First-principles data

As2S2Se [Pnnm]
functional: DFT (PBEsol)
volume per atom: 22 Å³ per atom

MnCrAs2 [Pmn21, no. 31], -0.5% isotropic strain within the (100) plane
functional: DFT (PBEsol)
volume per atom: 14 Å³ per atom

RhCrV2Ta2 [P-1, no. 2]
functional: HSE06 hybrid DFT
remark: doubtful: it includes the strain energy of another functional's geometry
formation energy per atom: -0.1 eV/atom

InTeBr [C2/m, no. 12]
functional: TPSS
remark: doubtful: it includes the strain energy of another functional's geometry
formation energy per atom: -0.6 eV/atom

PbSi4 [Imm2, no. 44], cell parameters taken from SnSi4
functional: MGGAC
remark: doubtful: the gap is so narrow that the bands may be crossed or inverted
calculated Eg^dir: 0.103 eV

Ta2WMo6 [C2/m], +2% uniaxial strain along [001]
functional: r2SCAN+SOC
N(E) within ~0.2 eV of EF: 0.453 states/eV per atom

AlNi6Te2 [I4mm, no. 107], +3% axial strain in the [001] direction
functional: MS-PBEl
N(E) within ~0.2 eV of EF: 0.582 states/eV per atom

Au6PtAg [I4/mmm, no. 139], +2.25% isotropic strain within the (110) plane
functional: r2SCAN+rVV10
calculated band gap Eg: 0.0 eV

PdZrSi [P63mc, no. 186]
functional: r2SCAN meta-GGA
length of lattice vector a: 4.222 angstrom
cell length c: 6.642 angstrom
theoretical density: 7.310 g/cc
mean distance to the closest neighbouring atom: 2.587 angstrom

Ti2V3Fe [R-3m]
functional: DFT (PBEsol)
calculated band gap Eg: 0.0 eV

TiSi3O8 [P2/m, no. 10]
functional: r2SCAN meta-GGA
volume per atom: 8 Å³ per atom

MgHf2N [R3m]
functional: WC
calculated band gap Eg: 0.0 eV

BaFe2Si [P63/mmc]
functional: DFT (PBEsol)
remark: doubtful
volume per atom: 20 Å³ per atom

C6F4I2 [P21/c]
functional: HSE06+D3
calculated Eg^dir: 4.032 eV

TaP [P-6m2, no. 187]
functional: DFT (PBEsol)
N(E) within ~0.2 eV of EF: 0.154 states/eV per atom
average vF: 3.662 10⁵ m/s
arithmetic mean of the Voigt and Reuss shear moduli: 133.4 GPa
Young's modulus (Voigt–Reuss–Hill average): 331.9 GPa
ΔE (vs. I41md phase): 3.65 meV atom⁻¹
polycrystalline Poisson's ratio ν (Hill average): 0.244

GaMo2C [P-6m2, no. 187], shear strain of +2.25% between the [1-100] and [11-20] directions
functional: r2SCAN meta-GGA
average vF: 3.805 10⁵ m/s
energy relative to the unstrained structure: 1.882 meV atom⁻¹
shear stress component: 1.843 GPa

MoWTa6 [I4/mmm, no. 139], ε_biax = +1% in the (110) plane, all other strains zero
functional: r2SCAN meta-GGA
calculated band gap Eg: 0.0 eV

GaCuBeSe3 [Cm, no. 8], Cm-type order, 57% pairs of dissimilar atoms
functional: HSE06 hybrid DFT
theoretical density: 5.135 g/cc
mean distance to the closest neighbouring atom: 2.274 angstrom
length of lattice vector a: 6.702 angstrom
unit-cell parameter b: 11.58 angstrom
cell length c: 6.709 angstrom
conventional unit cell angle β: 109.5 °

ilmenite-type SnCdO3, ε = +2.4% along [1-100], all other strain components zero
functional: DFT (PBEsol)
electron effective mass m*: 0.16 m_0

TlNaKPO4 [I-4, no. 82]
functional: DFT (PBEsol)
remark: doubtful
orientationally averaged effective hole mass (harmonic average): 1.298 m_0

Sn2AlCo2 [P-3m1, no. 164]
functional: r2SCAN+rVV10
N(E) within ~0.2 eV of EF: 0.328 states/eV per atom

ZnCu2GeTe4 [Ama2, no. 40]
functional: PBE0
remark: doubtful
calculated band gap Eg: 1.0 eV

rock-salt InP [Fm-3m, no. 225], +2.4% axial strain in the [110] direction
functional: HSE03
calculated band gap Eg: 0.0 eV
experiment: unstrained InP (phase not stated): band gap 1.34 eV (direct, optical)

Ti2W3Si2C7 [R3m, no. 160], pressure: 6 GPa
functional: r2SCAN meta-GGA
volume per atom: 12 Å³ per atom

Sn4Pt3RhLa2 [P-4m2, no. 115], pressure: 4 GPa
functional: PET-OMat-S (machine-learned potential)
volume per atom: 22 Å³ per atom

Ta2NaKO6 [Amm2, no. 38], +1.5% isotropic strain within the (100) plane
functional: DFT (PBEsol)
static relative permittivity: 71

PdTiGe [Pnma, no. 62], pressure: 10 GPa
functional: PET-OMat-S (machine-learned potential)
volume per atom: 15 Å³ per atom
experiment: PdTiGe (P-62m) at ambient pressure: volume 15.52 Å³/atom (293 K, diffraction)

Nb3Sb2 [R-3m, no. 166], pressure: 4 GPa
functional: r2SCAN+D3(BJ)-ATM
calculated band gap Eg: 0.0 eV

Ba3GeS4 [P4/mmm, no. 123]
functional: r2SCAN meta-GGA
electron effective mass m*: 0.28 m_0

Pt2TiS2Se4 [P-3m1, no. 164], +1% isotropic strain within the (0001) plane
functional: GFN1-xTB (tight binding)
remark: doubtful: it relaxed to a cell whose proportions differ from the given one's by over 8%
calculated band gap Eg: 0.0 eV

CuMnY2Si4 [Amm2, no. 38]
functional: PET-OMat-S (machine-learned potential)
frequency of the lowest Γ-point optical mode (negative values denote imaginary frequencies): 71.37 1/cm

AlMo2N [P63/mmc, no. 194], cell parameters taken from Mo2CrN
functional: DFT (PBEsol)
mean distance to the closest neighbouring atom: 2.255 angstrom
average nearest-neighbor distance at the 12-coordinate Al site: 2.776 angstrom